Crystal & Space group & Functional & Result & observed \\
\hline
BaCu3V2O8(OH)2 & C2/m & r2SCAN shifted to the HSE06 gap & refractive index n (λ → ∞) 1.99; ε_∞ 3.96; refractive index at 589 nm 2.04; birefringence Δn at long wavelengths 0.068; 589 nm birefringence 0.072; Abbe value 26 & BaCu3V2O8(OH)2 (vesignieite, C2/c): refractive index = 2.133 (at 589 nm, greatest principal value) \\
La4Ag2GaAl & R-3m & DFT (r2SCAN) & mean net atomic charge of La from Bader analysis 1.25 e; mean net atomic charge of Ag from Bader analysis -1.09 e; mean net atomic charge of Ga from Bader analysis -1.57 e; mean net atomic charge of Al from Bader analysis -1.26 e & - \\
Ti3Ir & Fm-3m, No. 225 & DFT (r2SCAN) & density of states at the Fermi level 0.55 per eV per atom & - \\
ErBe3P3 & R-3, No. 148 & DFT (r2SCAN) & minimum Be–P interatomic distance 2.20 Å; minimum Er–P interatomic distance 2.76 Å & - \\
C5H7Cl2NO2 & P21/c, No. 14 & r2SCAN+rVV10 & cell volume per atom 10.8 A^3/atom & volume = 11.33 Å³/atom (173 K, diffraction) \\
Gd3Lu5O12 & P1, No. 1 & r2SCAN shifted to the HSE06 gap & direct absorption onset at α = 1 μm⁻¹ 5.22 eV; calculated blueshift of the absorption onset from the bandgap 0.08 eV; direct absorption onset at α = 10 μm⁻¹ 6.21 eV; direct optical absorption coefficient α at λ = 589 nm 0.00 per μm; limiting efficiency of a 0.5-micrometre-thick solar cell based on the direct absorption spectrum 0.0 % & - \\
Cs2CuCdBr6 & I4/mmm, No. 139 & hybrid DFT (HSE06) & calculated minimum direct energy gap 1.81 eV & - \\
TiVMoMn & P4mm, No. 99 & DFT (r2SCAN) & imaginary dielectric function ε_2 (interband only) at 3 eV 20; imaginary dielectric function ε_2 (interband only) at 5 eV 13 & - \\